Computed values

lanthanum chromite [Pnma] / r2SCAN+U / pressure dependence ∂ν_i/∂P of the highest-frequency vibration: 6.8 cm-1/GPa / −d ln ω_max/d ln V: 1.72 / minimum mode Grüneisen parameter γ_min (ω ≥ 50 cm-1): -3.5 / bulk modulus (K): 185 GPa; vs lab value: bulk modulus 188 GPa (high-pressure neutron powder diffraction at room temperature)
Ca2SnVO6 [P2_1/c] / r2SCAN+U / 1D u_rms(Ca) at 0 K: 0.048 Å / 1D u_rms(Sn) at 0 K: 0.029 Å / 1D u_rms(V) at 0 K: 0.036 Å / 1D u_rms(O) at 0 K: 0.056 Å
BaInP [Pnma], at 600 K / r2SCAN+rVV10 / third-order anharmonic force in classically sampled thermal configurations as a percent of the harmonic force: 30 / % of heat-carrying phonon scattering from 4ph processes: 10 / wave-like tunneling share of κ_L in percent: 7
Cu2HgGeTeS3 [Cm], holes / r2SCAN + spin-orbit coupling (remark: The undoped crystal's own electrons and holes change the coefficient by 10 μV/K or more up to 10¹⁸ per cm³ at 300 K, up to 10¹⁹ at 600 K and up to 10²⁰ at 900 K, and the second set's often at heavier doping and lower temperature too. Those values, of which some even have their sign reversed, hang on the gap, and on giving electrons and holes the same relaxation time. r2SCAN usually makes a gap too narrow. HSE06 gives these bands a gap of 0.80 eV) / S at carrier concentration 1e+18 cm⁻³ and T = 300 K: 422 μV/K / S at carrier concentration 1e+19 cm⁻³ and T = 300 K: 349 μV/K / S at carrier concentration 1e+20 cm⁻³ and T = 300 K: 196 μV/K / S at carrier concentration 1e+21 cm⁻³ and T = 300 K: 73 μV/K
calcite (calcium carbonate) / r2SCAN meta-GGA / Raman shift of the strongest line: 285 cm^-1 / percentage of the total Raman spectral area in the strongest line: 43 / scattering efficiency of the strongest Raman line: 43 ×10⁻⁹ per cm per sr / differential Raman cross section per unit volume summed over all lines: 100 ×10⁻⁹ per cm per sr / mean optical dielectric constant: 2.63; vs lab value: electronic permittivity 2.63 (in the basal plane, infrared reflectance)
VSbSe3 [Pnma], at 300 K / r2SCAN+rVV10 / frequency at which the normalised accumulated lattice thermal conductivity for 100 nm crystallites reaches 50%: 53 cm^-1 / frequency at which the normalised accumulated lattice thermal conductivity for 100 nm crystallites reaches 90%: 114 cm^-1
CrNbS5 [P2_1/m], at 300 K / r2SCAN+rVV10 / frequency at which the normalised accumulated lattice thermal conductivity for 100 nm crystallites reaches 50%: 86 cm^-1 / frequency at which the normalised accumulated lattice thermal conductivity for 100 nm crystallites reaches 90%: 173 cm^-1
InF3 [R-3c], at 300 K / r2SCAN meta-GGA / median MFP of heat-carrying phonons: 15 nm / median heat-carrier speed: 2.7 km/s / median lifetime of heat-carrying phonons: 5.3 ps
Ca2MgRuO6 [P21/c], at 300 K / r2SCAN meta-GGA / third-order anharmonic force in classically sampled thermal configurations as a percent of the harmonic force: 16 / % of heat-carrying phonon scattering from 4ph processes: 7 / wave-like tunneling share of κ_L in percent: 9
YMgCu4 [F-43m] / r2SCAN meta-GGA / average phonon frequency of the Y atoms: 138 cm^-1 / average phonon frequency of the Mg atoms: 223 cm^-1 / average phonon frequency of the Cu atoms: 149 cm^-1
CIPS (CIPS) [Cc] / r2SCAN+rVV10 and r2SCAN / second-order elastic constant C44: 8.9 GPa / second-order elastic constant C55: 8.4 GPa / second-order elastic constant C66: 40.9 GPa / second-order elastic constant C15: -1.0 GPa / second-order elastic constant C25: 1.6 GPa / second-order elastic constant C35: -1.1 GPa
V2MoSiO6 [P1] / r2SCAN+U and HSE06 (remark: signs depend on the cell's orientation) / piezoelectric polarisation per unit strain, e31: 0.25 C m⁻² / piezoelectric polarisation per unit strain, e32: 0.15 C m⁻² / piezoelectric polarisation per unit strain, e33: 0.44 C m⁻² / piezoelectric polarisation per unit strain, e34: 0.04 C m⁻² / piezoelectric polarisation per unit strain, e35: 0.07 C m⁻² / piezoelectric polarisation per unit strain, e36: 0.09 C m⁻²